We ran DFT (r2SCAN) on HfCo3Ga2 (space group Cmmm) and found that its V/N is 13.1 Å³ per atom.
We ran DFT (r2SCAN) on NaAlO2 (space group P41212) and found that its V/N is 12.4 Å³ per atom.
When Co13Ni3 (space group Amm2) is calculated with DFT (r2SCAN), the V/N is 10.6 Å³ per atom.
When W17O47 (space group P2/m) is calculated with r2SCAN+U, the V/N is 13.6 Å³ per atom. Experimentally, it has a volume of 13.41 Å³/atom (diffraction).
We ran DFT (r2SCAN) on SrLaSn2 (space group P4/mmm) and found that its V/N is 31.3 Å³ per atom.
When AgAu2Te4 (space group I41/a) is calculated with r2SCAN+rVV10, the V/N is 26.9 Å³ per atom.
We ran r2SCAN+rVV10 on AgPb2BrCl4 (space group C2/m) and found that its V/N is 25.4 Å³ per atom.
We ran r2SCAN+rVV10 on RbTaS3 (space group P21/m) and found that its V/N is 26.8 Å³ per atom.